Simulation summary

Q: What does PBE give for grattarolaite (Fe3PO7) in R3m (-0.75% biaxial strain in the (0001) plane) (remark: not the ground state)?
A: The highest spin moment of any atom is 3.957 μB.
When unstrained Fe3PO7 (rhombohedral, R3m) is measured, the ordered moment is 4.14 μB (for Fe, neutron powder diffraction).

Task: estimate the PBEsol result for orthorhombic Pb2SnTiO6 in No. 25.
Answer: orientationally averaged effective hole mass (harmonic average) 0.544 m_e